When CaV2O6 (C2/m) is measured, the formation enthalpy is -2329 kJ/mol, or -2.682 eV/atom (298 K, Kubaschewski's thermochemical tables). DFT-LDA gives calcium metavanadate (CaV₂O₆) (space group C2/m) (remark: doubtful: it includes the strain energy of another functional's geometry) an energy of formation of -2.88 eV per atom. r2SCAN meta-GGA gives Au_{Zn} (site 2 of 4) in HgZn₂SeTe₂ (space group P3m1) (1 out of 12) a lattice constant a of 4.316 Å, a lattice constant c of 21.38 Å, a mean distance from the doped site to its 4 nearest neighbours of 2.704 Å and a change in volume per atom of 0.022 %. SOGGA predicts that neutral Va_{Cu} in HfPt₆Cu (space group P4/mmm) (vs. pure elements, 32 atoms/cell) (remark: doubtful: it includes the strain energy of another functional's geometry) has a defect formation energy of 1.52 eV. r2SCAN meta-GGA predicts that ScZr₁₂Zn₃ (space group P4/mmm) has a density of states within about 0.4 eV of the Fermi level of 1.001 states/eV per atom. DFT (PBEsol) gives the (112̄0) face of ordered CdS₀.₆Te₀.₄ (space group R3m) (film thickness 6.4 Å) an electron affinity of 4.00 eV. r2SCAN meta-GGA gives neutral Va_{P} (site 1 of 4) in In₂GaBP₄ (space group Pm) (calculated in a cell of 32 atoms) a mean outward shift of the defect site's first shell of neighbours of -0.357 Å and a largest shift of a host atom of 0.570 Å. v2-sregTM gives Zr_{Nb} (14-fold site) in Nb₄W₂Mo₃ (space group P3̄m1) (1 out of 16) (remark: doubtful: the average over energy may be far from the value at the Fermi level itself, and can even change the other way) a density of states within about 0.4 eV of the Fermi level of 0.635 states/eV per atom. r2SCAN meta-GGA gives CaCu₂SiS₄ (space group I4̄2m) a lattice constant a of 5.895 Å and a lattice constant c of 9.000 Å. HSE06 hybrid DFT predicts that neutral Ru_{Zn} in RuCu₃Zn₄ (space group P4/mmm) (calculated in a cell of 32 atoms) has a density of states within about 0.4 eV of the Fermi level of 0.290 states/eV per atom. vdW-DF3-opt2 predicts that the (010) face of IrRhAl₄ (space group C2/m) (film thickness 3.6 Å) (remark: doubtful) has a density of states within about 0.2 eV of the Fermi level of 0.375 states/eV per atom. r2SCAN meta-GGA gives Ti_{Nb} in Nb₈Fe₂PdSb₄ (space group C2) (1 out of 16) a density of states within about 0.4 eV of the Fermi level of 0.701 states/eV per atom. DFT-LDA gives the (10-10) surface of Ti3Ni3GeSi2 (space group P-62m) (15.8 Å film) (remark: doubtful: it includes the strain energy of another functional's geometry) a surface energy of 3.05 J/m². HISS+SOC predicts that a (100)-oriented slab of SrTiN₂ (thickness ≈ 10 Å, Hf substituted for the outermost Ti) has an electron affinity of 1.19 eV. r2SCAN+D3(BJ) gives Si substituting for Sn in ZnSnSb2 (space group I-42d) (1 in 8) a substitution energy of 0.46 eV. HSE06 hybrid DFT predicts that GaBSi₄P₂ (space group I4̄) has a density of 3.037 g/cm³, a mean distance to the nearest neighbour of 2.146 Å, a lattice constant a of 5.181 Å, a lattice constant c of 10.38 Å, a mean distance from B to its 4 nearest neighbours of 2.042 Å and a mean distance from Ga to its 4 nearest neighbours of 2.338 Å. r2SCAN meta-GGA gives neutral Va_{P} (site 2 of 3) in Al₆N₂P₃As (space group Cm) (calculated in a cell of 36 atoms) a calculated widest gap near the Fermi level of 0.648 eV and a calculated gap between filled and empty levels of 0.000 eV. HSE06 hybrid DFT predicts that the (112̄0) face of YGaGe (space group P3m1) (film thickness 10.3 Å) (remark: doubtful: it includes the strain energy of another functional's geometry) has a surface energy of 0.93 J/m². DFT (PBEsol) predicts that the (110) face of Ti₂TaIr (space group P4/mmm) (film thickness 4.4 Å) has a work function of 4.33 eV. PBEsol+DMFT predicts that Zn_{Ni} (next to 11 Ni and 1 Si) in Ni₈Si (space group I4/mmm) (1 out of 24) has a largest lasting moment of a d shell in the paramagnet of 0.184 μB and a largest instantaneous moment of a d shell of 1.026 μB. BEEF-vdW predicts that the (112̄0) face of CoAuIn₃ (space group P3m1) (film thickness 9.0 Å) has a work function of 4.52 eV. HSE06 hybrid DFT predicts that Te substituting for Cu in Ca2CuO3 (space group Immm) (1 in 5) (remark: doubtful: it includes the strain energy of another functional's geometry) has a substitution energy of 1.16 eV. DFT-LDA predicts that the (100) face of Au₄Ag₇Sb (space group C2/m) (film thickness 13.0 Å) has a work function of 4.57 eV. r2SCAN+D3(BJ)-ATM gives P_{Te} (site 2 of 4) in HfTiSe₂Te₂ (space group P3m1) (1 out of 12) a density of states within about 0.4 eV of the Fermi level of 0.286 states/eV per atom. PET-OMat-S (machine-learned potential) gives DyTi₂In₃Ga (space group Fmm2) an energy of formation of -0.32 eV per atom. When SnSe2 (P-3m1) is measured, the volume is 25.64 Å³/atom (diffraction). r2SCAN+D3(BJ) gives tin(IV) selenide (SnSe₂) (space group R3̄m) a volume of 26.7 Å³ per atom. HSE06 hybrid DFT predicts that Cu₂C₂N₂SeS (space group Cm) has a density of 3.152 g/cm³, a mean distance to the nearest neighbour of 1.496 Å, a lattice constant a of 23.17 Å, a lattice constant b of 3.988 Å, a lattice constant c of 6.924 Å and a β of the conventional cell of 107.1 °. r2SCAN+SOC gives In₅PAs₂Sb₂ (space group Imm2) (remark: doubtful: it includes the strain energy of another functional's geometry) an energy of formation of -0.31 eV per atom. PBEsol+DMFT predicts that B substituting for P (site 1 of 3) in Zr2Co12P7 (space group P-6) (1 in 14) has a largest lasting moment of a d shell in the paramagnet of 0.453 μB and a largest instantaneous moment of a d shell of 1.458 μB. r2SCAN meta-GGA predicts that the (010) face of Zn₅S₂SeTe₂ (space group Cm) (film thickness 6.0 Å) has a surface energy of 0.39 J/m². r2SCAN meta-GGA predicts that a neutral vanadium-on-titanium antisite defect in Ti₂VC (space group P6₃/mmc) (vs. pure elements, 32 atoms/cell) (remark: doubtful: the cells may differ in a second way, such as a distortion that only some of them made, so their differences needn't come from the stated change) has a defect formation energy of 0.01 eV. r2SCAN meta-GGA predicts that neutral In_{P} (site 5 of 6) in InGaAl₄P₆ (space group P3m1) (vs. pure elements, 36 atoms/cell) has a defect formation energy of 4.43 eV. r2SCAN meta-GGA gives the (010) face of Cs₂SiH₂F₄ (space group C2/m) (film thickness 8.8 Å) an ionization potential of 5.89 eV.